First-principles data

rhombohedral BiY2Sb (R-3m) was studied in r2SCAN+rVV10, where its per-atom electron population of the occupied Y(4d) states equals 1.9, its per-atom electron population of the occupied Bi(6s) states equals 1.6, its normalized first moment of the occupied Bi 6s projected density of states about EF equals -10.78 eV, its per-atom electron population of the occupied Bi(6p) states equals 3.9, its normalized first moment of the occupied Bi 6p projected density of states about EF equals -2.19 eV and its per-atom electron population of the occupied Sb(5s) states equals 1.5.
Within r2SCAN, tetragonal Al6AuPtLa2 (P4mm) is found to have a Bader partial charge averaged over La sites of 1.46 e, a Bader partial charge averaged over Pt sites of -3.55 e, a Bader partial charge averaged over Au sites of -3.05 e and a Bader partial charge averaged over Al sites of 0.61 e.
Within r2SCAN, the 99Ru nuclear gamma resonance (NGR) spectrum of triclinic RuCoLa2O8 (P-1) is found to have an isomer shift (IS) at the Ru site relative to Ru metal of 0.45 mm/s, a Ru quadrupole coupling constant of 0.86 mm/s, an EFG tensor eigenvalue Vzz for Ru of 11.1 ×10²¹ V/m² and a quadrupole asymmetry parameter for ruthenium of 0.40.
Within r2SCAN+rVV10, Cs2Hg3I8·H2O (Cm) is found to have an average Bader volume of Cs of 40.6 Å^3, an average Bader volume of Hg of 27.8 Å^3, an average Bader volume of O of 21.2 Å^3, an average Bader volume of H of 2.9 Å^3 and an average Bader volume of I of 49.0 Å^3.
monoclinic C16H8N4 (P21/c) was studied in r2SCAN+rVV10, where its average Bader volume of C equals 9.6 Å^3, its average Bader volume of H equals 7.1 Å^3 and its average Bader volume of N equals 16.5 Å^3.
Within HSE06, orthorhombic VMgLiO4 (Cmcm) is found to have a calculated smallest valence-to-conduction band separation at the same k-point of 5.22 eV and a calculated energy gap including spin-orbit interaction of 5.06 eV. Experiment gives VMgLiO4 (Cmcm) a band gap of 3.43 eV (powder, UV-Vis diffuse reflectance).
Within r2SCAN, hexagonal GaFe2 (P-62m) is found to have an abs. cross section per particle volume (small sphere in water, 400–700 nm) of 17 μm²/μm³ and an abs. cross section per particle volume (small sphere in water, 700–1350 nm) of 5.5 μm²/μm³.
Within GW (G₀W₀@r2SCAN), Pd(SO4)2 (C2/m) is found to have a calculated smallest valence-to-conduction band separation at the same k-point of 3.60 eV, a Z factor at the valence band edge of 0.71, a Z factor at the conduction band edge of 0.73, a calculated energy gap including spin-orbit interaction of 3.38 eV and a calculated smallest direct gap including spin–orbit coupling (SOC) of 3.61 eV.
Within r2SCAN, monoclinic Au4Ca3Ge2 (C2/m) is found to have a Bader partial charge averaged over Ca sites of 1.44 e, a Bader partial charge averaged over Au sites of -1.00 e and a Bader partial charge averaged over Ge sites of -0.16 e.
hexagonal ordered W0.25Mo0.75Te0.5Se1.5 (P-6m2) was studied in r2SCAN+rVV10, where its G equals 34.5 GPa, its elastic modulus (E) equals 83.5 GPa, its Poisson ratio equals 0.21, its mass density equals 7.62 g/cc, its modulus of hydrostatic compression equals 37.7 GPa and its universal anisotropic index equals 3.5.
orthorhombic Zn8Ag3Y3 (Immm) was studied in r2SCAN, where its G equals 36.3 GPa, its elastic modulus (E) equals 95.5 GPa, its Poisson ratio equals 0.32, its mass density equals 7.25 g/cc, its modulus of hydrostatic compression equals 86.8 GPa and its universal anisotropic index equals 0.59.
Within r2SCAN, TiRe (Pm-3m) is found to have a wavelength of the dip in R(λ) of 650 nm and a reflectivity at the dip of 42 %.
Within r2SCAN, monoclinic GaCaGe (C2/m) is found to have a Bader partial charge averaged over Ca sites of 1.35 e, a Bader partial charge averaged over Ga sites of -0.22 e and a Bader partial charge averaged over Ge sites of -1.13 e.
Tl3(B12H12)Cl (R-3m) was studied in r2SCAN, where its V/N equals 11 Å3/atom.
orthorhombic CrSr3P3 (Cmce) was studied in r2SCAN+rVV10, where its EFG tensor eigenvalue Vzz for Cr equals 0.56 ×10²¹ V/m², its quadrupole asymmetry parameter for chromium equals 0.86, its unsigned quadrupole coupling constant (QCC) of Cr equals 2.04 MHz and its highest Cr NQR frequency equals 1.14 MHz.
tetragonal InPtAu2 (I-4m2) was studied in r2SCAN, where its real part of the relative permittivity at 633 nm equals -1.5 and its imaginary relative permittivity (2nk) at 633 nm equals 14.